DFT results

Formula	Symmetry	Case	measured	Theory	Remark	Result
CoBr2	P-3m1	-	bulk modulus 24.9 GPa	vdW-DF3-opt2, Reuss's bound, as under hydrostatic pressure	-	bulk modulus 24 GPa
V6BaO11	P63/mmc	-	-	AM05	in its own antiferromagnetic order	net spin moment 0.00 μ_B/atom
cobalt triphosphide	Im-3	-	formation enthalpy -204.7 kJ/mol, or -0.5304 eV/atom (298 K, relative to white phosphorus)	DFT-PBEsol	-	E_form -0.63 eV/atom
VMg2BiO6	Pnma	-	-	B3LYP	-	E_form -2.52 eV/atom
K2NiF4-type distrontium ruthenate	-	-	a = 3.872, c = 12.746 Å (295 K, synchrotron powder XRD)	r²SCAN+D3	-	unit-cell parameter a 3.879 Å; c lattice constant 12.646 Å
B2 rhodium aluminide	Pm-3m	-	formation enthalpy -212.7 kJ/mol (powder, direct synthesis calorimetry)	BEEF-vdW, with its ensemble's spread	-	E_form -1.08 eV/atom
γ-Ge3N4	Fd-3m	-	-	revTPSS	-	average volume per atom 10.1 Å³/atom
zinc-blende cadmium sulfide	-	-	volume 24.81 Å³/atom (diffraction)	HSE06+D3	-	average volume per atom 24.5 Å³/atom
rhodium triantimonide	Im-3	-	-	r²SCANh	-	calculated Eg 0.28 eV
rock-salt CaO	Fm-3m	-	highest zone-centre phonon 311 cm⁻¹	HSE06+D3	without LO-TO splitting	ω_max(Γ) 305 cm^-1
h-holmium manganite	-	-	optical gap 1.35 eV (powder, absorption edge)	PBE+D3	4f levels left out	calculated Eg 0.63 eV
NaCl-type holmium nitride	-	-	HoN (Fm-3m): smallest direct gap 1.48 eV (film, optical spectroscopy)	PBE0	4f levels left out	calculated Eg^dir 2.00 eV
KSbSe2	P-1	-	-	HSEsol	-	unit-cell parameter a 6.413 Å; cell parameter along the b axis 6.418 Å; c lattice constant 12.366 Å; unit-cell parameter α 98.48 deg; angle between the a and c axes 99.25 deg; unit cell angle ∠(a, b) 102.38 deg
ZrIr	Pm-3m	-	volume 18.26 Å³/atom (diffraction)	DFT-HSE06	-	average volume per atom 17.7 Å³/atom
orthorhombic calcium silicon nitride	-	-	volume 12.11 Å³/atom (150 K, diffraction)	DFT (LDA)	-	average volume per atom 11.7 Å³/atom
TiOBr	Pmmn	-	band gap 1.65 eV (bulk)	r²SCAN+D4	-	calculated Eg^dir 0.36 eV
potassium tungstate	C2/m	-	formation enthalpy -1581.6 kJ/mol (monoclinic, 298 K)	revPBE	-	E_form -2.14 eV/atom
spinel zinc chromite	-	-	-	RPBE	the highest of several	longitudinal optical phonon frequency at the Γ point 627 cm^-1
Mn5Si3O12 garnet	-	-	-	B3LYP	-	calculated Eg 3.03 eV
cubic perovskite potassium manganese fluoride	-	-	volume 14.65 Å³/atom (293 K, diffraction)	rVV10	-	average volume per atom 14.9 Å³/atom
SrO2	I4/mmm	-	volume 13.76 Å³/atom (diffraction)	optB88-vdW	-	average volume per atom 14.1 Å³/atom
MnNi	P4/mmm	-	volume 11.89 Å³/atom (diffraction)	rev-vdW-DF2	-	average volume per atom 11.4 Å³/atom
HgTlCl3	Pnma	-	a = 9.16, b = 4.355, c = 14.04 Å (powder X-ray diffraction, on the paper's own axes)	BLYP	it relaxed far from the starting structure	unit-cell parameter a 10.805 Å; cell parameter along the b axis 4.735 Å; c lattice constant 15.195 Å
TbRbSe2	R-3m	-	-	HSE06+D3	4f levels left out	calculated Eg^dir 3.41 eV
EuMnO3	Pnma	-	-	BLYP	-	calculated Eg 0.00 eV
sillenite-type bismuth silicon oxide	-	-	volume 15.63 Å³/atom (diffraction)	PBE+D3	-	average volume per atom 15.7 Å³/atom
molybdenum antimonide	Im-3m	-	a = 9.569 Å (Guinier X-ray powder diffraction)	vdW-DF2	-	unit-cell parameter a 10.018 Å
CuCdSe2O6	P21/c	-	-	BLYP	it relaxed far from the starting structure	spin moment of copper 0.58 Bohr magnetons
rutile tin dioxide	P42/mnm	r²SCAN-relaxed geometry	electronic permittivity 4 (rutile, directional average)	DFT-HSE06	on the structure from r²SCAN	optical permittivity ε_opt 3.92
rock-salt silver fluoride	-	-	formation enthalpy -204.6 kJ/mol (298 K)	HSEsol	-	E_form -0.99 eV/atom
Hg3Tl2Se4	C2/c	-	optical gap 1.57 eV (at an unstated temperature)	r²SCAN, corrected for spin-orbit coupling	-	calculated Eg 1.47 eV
HgCr2S4	Fd-3m	-	saturation moment per atom 0.757 μB (spinel, 4 K)	AM05	-	net spin moment 0.85 μ_B/atom